Calculated properties

tetragonal Ge₃S₂Se (No. 139) / DFT (LDA) / heat of formation -0.3 eV atom⁻¹
Ba2SrTi3O9 (Amm2) / DFT-PBE / heat of formation -3.1 eV atom⁻¹
rhombohedral CuInCr₂Se₆ (No. 146) / DFT-PBEsol / heat of formation -0.3 eV atom⁻¹
NbRuCo (Imma) / PET-OMat-S (machine-learned potential) / heat of formation -0.1 eV atom⁻¹
InSbSTe₂, 2D sheet / DFT (LDA) / heat of formation -0.2 eV atom⁻¹
rhombohedral LuSnPBr (No. 160) / DFT-PBE (remark: doubtful: it includes the strain energy of another functional's geometry) / heat of formation -0.9 eV atom⁻¹
tetragonal AlBiO₄ (No. 82) / DFT-PBE (remark: doubtful: it includes the strain energy of another functional's geometry) / heat of formation -1.4 eV atom⁻¹
trigonal ordered Hg₀.₅Cd₀.₅S (No. 156) / DFT-PBEsol / heat of formation -0.4 eV atom⁻¹
tetragonal NaLaAsI (No. 123) / DFT (LDA) / heat of formation -1.3 eV atom⁻¹
rhombohedral Au₃AgSn₄ (No. 146) / DFT-PBE / heat of formation -0.1 eV atom⁻¹
Sn4Se5S3 (Cm) / DFT-PBEsol / heat of formation -0.4 eV atom⁻¹
Al2TeO6 (P42/mnm) / PBEsol+D3 (remark: doubtful: it includes the strain energy of another functional's geometry) / heat of formation -2.3 eV atom⁻¹
monoclinic ordered Ta₀.₅Nb₀.₅W (No. 12) / PET-OMat-S (machine-learned potential) / heat of formation 0.0 eV atom⁻¹
orthorhombic Zr₂NiAuIn (No. 65) / DFT-PBE (remark: doubtful: it includes the strain energy of another functional's geometry) / heat of formation -0.5 eV atom⁻¹
Ga4N3As (Pmm2) / DFT-PBE / heat of formation -0.2 eV atom⁻¹
MgCdNi4O8 (I-4m2) / DFT-PBE / heat of formation -1.1 eV atom⁻¹
KNbO3 (C2/m) / DFT-PBE / heat of formation -2.5 eV atom⁻¹ [experiment: KNbO3 (orthorhombic perovskite, Amm2): formation enthalpy = -1336 kJ/mol (powder, 298 K, oxide melt solution calorimetry with thermochemical cycle)]
4H-carborundum, initial symmetry P63mc / PW91 / heat of formation -0.3 eV atom⁻¹ [experiment: formation enthalpy = -66.6 kJ/mol (4H)]
orthorhombic CdInAlO₄ (No. 74) / DFT-PBE / heat of formation -1.9 eV atom⁻¹
trigonal HfZrSnSe₆ (No. 156) / PBE+D3(BJ) / heat of formation -1.0 eV atom⁻¹
rock-salt TiN (Fm-3m) / DFT-r2SCAN / heat of formation -2.0 eV atom⁻¹ [experiment: formation enthalpy = -337.6 kJ/mol (osbornite, 298 K)]
orthorhombic KBiHf₂O₆ (No. 38) / DFT-r2SCAN (remark: doubtful: it includes the strain energy of another functional's geometry) / heat of formation -3.0 eV atom⁻¹
hexagonal VRhAl (No. 189) / DFT-PBE / heat of formation -0.5 eV atom⁻¹
orthorhombic Fe₂CuAl (No. 47) / MACE-MPA-0 (machine-learned potential) / heat of formation -0.1 eV atom⁻¹
rhombohedral TaMo₃ (No. 166) / DFT-PBE (remark: doubtful: it includes the strain energy of another functional's geometry) / heat of formation -0.1 eV atom⁻¹
SbBN2 (P-3m1) / DFT (LDA) / heat of formation 0.1 eV atom⁻¹
orthorhombic CoNiGeSi (No. 31) / MS2 (remark: doubtful: it includes the strain energy of another functional's geometry) / heat of formation -0.4 eV atom⁻¹
orthorhombic La₃Pb₇ (No. 65) / DFT-PBEsol / heat of formation -0.5 eV atom⁻¹
tetragonal ordered W₀.₅Mo₀.₅O₃ (No. 123) / DFT-PBEsol / heat of formation -2.0 eV atom⁻¹
Mo4S4SeTe3 (P3m1) / DFT (LDA) (remark: doubtful: it includes the strain energy of another functional's geometry) / heat of formation -0.6 eV atom⁻¹
tetragonal HfMoN₂ (No. 123) / MACE-MPA-0 (machine-learned potential) / heat of formation -1.0 eV atom⁻¹
Al5P2As2Sb (Imm2) / DFT (LDA) / heat of formation -0.5 eV atom⁻¹